Simulation summary

rSCAN gives Sc2InAlN4 [P4/mmm] a directionally averaged hole effective mass (harmonic mean) of 0.340 m0.
GGA-PBEsol gives InGaAlN3 [No. 156] (uniaxially strained by +2.4% along [0001], zero transverse strain) a calculated bandgap of 0.62 eV.
GGA-PBE predicts that HfPtS4 [No. 10] has a calculated bandgap of 0.70 eV.
GGA-PBEsol predicts that Cs2CuBiCl6 [No. 123] has a volume per atom of 29.0 A^3/atom.
DFT-LDA predicts that RuMoN2 [No. 166] (at 2 GPa) has a DOS within ~0.2 eV of EF of 0.668 states/eV per atom and a ⟨vF⟩ of 4.773 10⁵ m/s.
PBE+D4 gives In3As2Sb [No. 119] a ΔEf of -0.11 eV per atom.
DFT-LDA predicts that PbSe [No. 63] (uniaxial strain ∥ [100]: -1.2%) has an E_strain of 0.673 meV per atom and a uniaxial tensile stress (negative in compression) of -0.659 GPa.
optB88-vdW gives Mg2GaVP4 [No. 82] (remark: without LO-TO splitting) a highest-frequency Γ mode without LO–TO splitting of 408 cm^-1.
GFN1-xTB (tight binding) predicts that Mo4Se7Te [Pm] (+1.5% biaxial strain in the (001) plane) (remark: doubtful: it relaxed to a cell whose proportions differ from the given one's by over 8%) has a calculated bandgap of 0.81 eV.
GGA-PBE gives HfZr3CN3 [No. 160] (+2.4% biaxial strain parallel to (0001)) a DOS within ~0.2 eV of EF of 0.322 states/eV per atom, an E_strain of 19.96 meV per atom and a mean biaxial stress (tension positive) of 10.66 GPa.
rev-vdW-DF2 predicts that WMoS4 [P-6m2] (+0.5% uniaxial strain along [0001]) (remark: without LO-TO splitting) has a highest-frequency Γ mode without LO–TO splitting of 459 cm^-1.
GGA-PBE gives Sr2TiSnO6 [No. 225] (at 4.5 GPa) an a of 7.981 Å, a ρ of 5.720 g/cc, a mean nearest-neighbor separation of 2.132 Å, a minimum distance from O to its nearest neighbors of 1.947 Å, a maximum first-shell bond length around oxygen of 2.043 Å and a relative volume change of -2.687 %.
SCAN gives RbSrLaWO6 [No. 216] a calculated lowest direct band-gap energy E_dir of 2.874 eV.
GGA-PBE predicts that TiWO5 [Pmm2] (on the lattice of HfWO5) (remark: doubtful) has a directionally averaged hole effective mass (harmonic mean) of 2.548 m0.
rev-vdW-DF2 gives wurtzite BP [P63mc] an elastic modulus C13 of 21.43 GPa, an elastic modulus C33 of 451.2 GPa, an elastic modulus C44 of 134.5 GPa, a Poisson's ratio from the Hill-averaged bulk and shear moduli of 0.123, an estimated Vickers hardness (empirical correlation) of 24.64 GPa and a longitudinal wave speed cL in a polycrystal of 11.34 km s⁻¹. Experiment gives BP (F-43m) a Poisson's ratio of 0.19 and a Vickers hardness of 33 GPa (indentation).
PBE+D3(BJ) predicts that MgI2 [No. 123] has a ρ of 3.258 g/cc, a mean nearest-neighbor separation of 2.780 Å, an a of 5.559 Å and an average of the 4 shortest interatomic distances from the Mg site of 2.780 Å. As measured, MgI2 (P-3m1) has a density of 4.43 g/cm³ (298 K).
GGA-PBE gives AlNbO4 [No. 51] an effective mass of electrons of 3.30 m0.
GGA-PBE predicts that Ni2Ag3Cu2Ga [No. 47] has an a of 3.824 Å, a lattice constant b of 4.055 Å, a cell parameter along the c axis of 7.317 Å, a ρ of 9.335 g/cc and a mean nearest-neighbor separation of 2.621 Å.
GGA-PBEsol gives Ca5Ga2As6 [No. 55] (-1.2% biaxial strain parallel to (100)) a volume per atom of 23.0 A^3/atom. Measurements on unstrained Ca5Ga2As6 (Pbam) find a volume of 23.90 Å³/atom (diffraction).
r²SCAN predicts that Ca2BiTaO6 [P21/c] has a ΔEf of -2.69 eV per atom.
GGA-PBE gives ZrTiN2O [No. 8] (at 20 GPa) an effective mass of electrons of 1.09 m0.
r²SCAN gives CsCl-type RuAl (remark: without LO-TO splitting) a highest-frequency Γ mode without LO–TO splitting of 323 cm^-1.
HSE gives TiSiC2 [No. 160] (lattice fixed to that of ZrSiC2) a calculated lowest direct band-gap energy E_dir of 2.097 eV.
GGA-PBE predicts that ordered PbS0.25Se0.25Te0.5 [No. 25] (-0.8% biaxial strain parallel to (010)) has an E_strain of 1.576 meV per atom and a mean biaxial stress (tension positive) of -1.014 GPa.